formula; space group; system; functional; remark; volume [Å³/atom]; experimental value
VCoSi; F-43m; +0.8% biaxial strain in the (001) plane; PET-OMat-S (machine-learned potential); -; 13.4; unstrained VCoSi (Pnma): volume = 12.23 Å³/atom (293 K, diffraction)
CoMg; P4/mmm, #123; -; DFT-LDA; -; 13.1; CoMg (Fd-3m): volume = 15.57 Å³/atom (diffraction)
Co₃Si; P6₃/mmc, #194; +1% biaxial strain in the (10-10) plane; DFT-LDA; -; 10.0; -
Ba2CN2Cl2; C2/m; -; DFT (r2SCAN); -; 24.9; -
Bi₂MgSrRb₂; P4̄m2, #115; -; MS-B86bl; -; 43.8; -
CuAgCa₂P₂; P6̄m2, #187; -; hybrid DFT (HSE06); -; 19.9; -
GaAg₂Sr; R3̄m, #166; -; DFT (r2SCAN); -; 24.4; -
AlGaCa₂; Cmcm, #63; -; DFT (PBEsol); -; 24.0; -
CuLaS₂; P3m1, #156; at 2 GPa; DFT (PBEsol); -; 21.2; CuLaS2 (P21/c) at ambient pressure: volume = 20.70 Å³/atom (diffraction)
LiGeNO; R3m, #160; -; SCAN+rVV10; doubtful: the cell isn't fully relaxed; 10.6; -
HgAg₂Br₂I₂; P1, #1; -; HSE03+SOC; -; 36.7; -
SrTiIrGa; F-43m; -; DFT (r2SCAN); -; 18.0; -